Simulation summary

Q: What does DFT (PBEsol) give for a neutral vacancy on the yttrium sublattice (V_Y) in FePd6Y (P4/mmm, #123) (supercell of 32 atoms)?
A: The density of states within about 0.4 eV of the Fermi level is 0.867 states/eV per atom, the spin polarisation near the Fermi level is -15.80 %, the net spin moment of the cell is 16.99 μB and the largest spin moment on one atom is 3.367 μB.

Q: What does DFT (PBEsol) give for monoclinic wolframite-type CuO4W (remark: not the ground state)?
A: The density of states within about 0.4 eV of the Fermi level is 0.325 states/eV per atom, the spin polarisation near the Fermi level is -44.63 % and the largest spin moment on one atom is 0.618 μB.
Experiment gives CuO4W (P-1) an ordered moment of 0.67 μB (for Cu).

Q: What does HSE06 hybrid DFT give for CoIr3La18Ni2 (P-1, #2)?
A: The density of states within about 0.4 eV of the Fermi level is 0.923 states/eV per atom.

Task: estimate the HISS result for sodium on the silicon site (Na_Si) in SiZr2 (I4/mcm, #140) (Na doping level: 25%).
Answer: density of states within about 0.4 eV of the Fermi level 0.394 states/eV per atom

Q: What does DFT (PBEsol) give for Zr substituting for Hf in MgHf2Ga9 (P4/mmm) (1 in 8)?
A: The density of states within about 0.4 eV of the Fermi level is 0.385 states/eV per atom.

Q: What does HSE06 hybrid DFT give for PtRhTiZn (I-4m2, #119)?
A: The density of states within about 0.4 eV of the Fermi level is 0.277 states/eV per atom.

Q: What does optB88-vdW give for Zn substituting for Co in NbCo4Cu (F-43m) (1 in 16)?
A: The density of states within about 0.4 eV of the Fermi level is 1.218 states/eV per atom, the spin polarisation near the Fermi level is -39.08 % and the largest spin moment on one atom is 0.786 μB.

Q: What does DFT-LDA give for AlCTi2 MAX phase?
A: The density of states within about 0.4 eV of the Fermi level is 0.405 states/eV per atom.

Task: estimate the HSEsol result for lead on the molybdenum site (Pb_Mo) (6-fold site) in ordered W0.5Mo4.5Ge3 (C2, #5) (1 in every 18 substituted).
Answer: density of states within about 0.4 eV of the Fermi level 0.532 states/eV per atom

Q: What does r2SCAN meta-GGA give for titanium on the vanadium site (Ti_V) in Fe8V4Y (I4/mmm, #139) (1 in every 8 substituted) (remark: doubtful)?
A: The density of states within about 0.4 eV of the Fermi level is 0.753 states/eV per atom, the spin polarisation near the Fermi level is -2.79 %, the net spin moment of the cell is 20.67 μB and the largest spin moment on one atom is 2.285 μB.

Task: estimate the HISS result for a neutral vacancy on the germanium sublattice (V_Ge) (site 10 of 13) in ordered Sn0.5Ge6.5C (Cm, #8) (supercell of 48 atoms).
Answer: density of states within about 0.4 eV of the Fermi level 0.103 states/eV per atom

Task: estimate the DFT (PBEsol) result for Ni2PbSn3Zn (Cm, #8).
Answer: density of states within about 0.4 eV of the Fermi level 0.404 states/eV per atom, shear modulus (Hill average) 35.88 GPa, Young's modulus (Hill average) 94.15 GPa, highest zone-centre vibration of the computed cell 217.5 cm⁻¹, energy of mixing from Ni2ZnSn4 and Ni2ZnPb4 in the R-3m structure 8.938 meV/atom and Poisson's ratio (Hill average) 0.312

Task: estimate the DFT (PBEsol) result for cadmium on the platinum site (Cd_Pt) (10-fold site) in GePt2 (P31m, #157) (1 in every 18 substituted).
Answer: density of states within about 0.4 eV of the Fermi level 0.178 states/eV per atom

Q: What does HSE06 hybrid DFT give for nickel on the ruthenium site (Ni_Ru) (site 3 of 3) in Al7RhRu6 (P4/mmm, #123) (Ni doping level: 16.7%)?
A: The density of states within about 0.4 eV of the Fermi level is 0.439 states/eV per atom.

Task: estimate the optB86b-vdW result for bismuth on the gallium site (Bi_Ga) in CGaV2 MAX phase (1 in every 8 substituted).
Answer: density of states within about 0.4 eV of the Fermi level 0.653 states/eV per atom

Q: What does HSE06 hybrid DFT give for CoTeY3 (P2_1/m, #11)?
A: The density of states within about 0.4 eV of the Fermi level is 0.539 states/eV per atom.

Task: estimate the DFT (PBEsol) result for palladium on the gold site (Pd_Au) in AlAuCu (Ama2, #40) (1 in every 12 substituted).
Answer: density of states within about 0.4 eV of the Fermi level 0.272 states/eV per atom

Task: estimate the DFT-LDA result for neutral hydrogen in an interstitial position (H_i) in S6Y5 (C2/m, #12) (supercell of 33 atoms).
Answer: density of states within about 0.4 eV of the Fermi level 0.323 states/eV per atom

Q: What does DFT (PBEsol) give for Al5CuNi6 (Immm, #71)?
A: The density of states within about 0.4 eV of the Fermi level is 0.505 states/eV per atom, the shear modulus (Hill average) is 60.71 GPa, the Young's modulus (Hill average) is 163.4 GPa and the Poisson's ratio (Hill average) is 0.346.

Task: estimate the HSE06 hybrid DFT result for lead on the indium site (Pb_In) in InNbTa (I4mm, #107) (1 in every 9 substituted).
Answer: density of states within about 0.4 eV of the Fermi level 0.522 states/eV per atom

Q: What does DFT (PBEsol) give for lanthanum on the barium site (La_Ba) (11-fold site) in Ba2InTe4 (P2_1/m, #11) (1 in every 8 substituted) (remark: doubtful)?
A: The density of states within about 0.4 eV of the Fermi level is 0.131 states/eV per atom.

Task: estimate the r2SCAN meta-GGA result for Hf3N8Nb2V2Zr (P1, #1).
Answer: density of states within about 0.4 eV of the Fermi level 0.246 states/eV per atom and energy of mixing from Hf2NbVN4 and Zr2NbVN4 in the Cm structure -2.089 meV/atom

Task: estimate the r2SCAN meta-GGA result for indium on the gallium site (In_Ga) in B2GaMg2Rh5 (P4/mbm, #127) (1 in every 4 substituted).
Answer: density of states within about 0.4 eV of the Fermi level 0.268 states/eV per atom

Task: estimate the HSE06 hybrid DFT result for a neutral Ga vacancy (next to 5 Ga) in BaPdGa6 (P4/mmm) (32-atom cell).
Answer: density of states within about 0.4 eV of the Fermi level 0.314 states/eV per atom

Q: What does mBEEF give for BZr2 (C2/m, #12)?
A: The density of states within about 0.4 eV of the Fermi level is 0.686 states/eV per atom.

Q: What does HSE06 hybrid DFT give for palladium on the rhodium site (Pd_Rh) in full-Heusler Ga2LiRh (1 in every 8 substituted)?
A: The density of states within about 0.4 eV of the Fermi level is 0.298 states/eV per atom.

Task: estimate the vdW-DF-C09 result for barium on the lanthanum site (Ba_La) in AsLaPt (P-6m2, #187) (1 in every 12 substituted).
Answer: density of states within about 0.4 eV of the Fermi level 0.376 states/eV per atom

Task: estimate the DFT (PBEsol) result for a neutral bismuth antisite on the antimony site (Bi_Sb) in BiPt2Sb (P-6m2, #187) (supercell of 32 atoms).
Answer: density of states within about 0.4 eV of the Fermi level 0.485 states/eV per atom

Q: What does HSE06 hybrid DFT give for NV8 (P4_2/mnm, #136)?
A: The density of states within about 0.4 eV of the Fermi level is 0.733 states/eV per atom.

Q: What does DFT (PBEsol) give for arsenic on the ruthenium site (As_Ru) in CsCl-type AlRu (As doping level: 6.25%)?
A: The density of states within about 0.4 eV of the Fermi level is 0.626 states/eV per atom.

Q: What does DFT-LDA give for HfTaTe6Zr (Cm, #8)?
A: The density of states within about 0.4 eV of the Fermi level is 0.480 states/eV per atom.

Q: What does BEEF-vdW give for Ge4Si3Ta (P-43m, #215)?
A: The density of states within about 0.4 eV of the Fermi level is 0.513 states/eV per atom, the shear modulus (Hill average) is 26.38 GPa, the Young's modulus (Hill average) is 69.99 GPa, the highest zone-centre vibration of the computed cell is 347.2 cm⁻¹, the energy of mixing from SiGe and TaGe in the F-43m structure is 137.6 meV/atom and the Poisson's ratio (Hill average) is 0.327.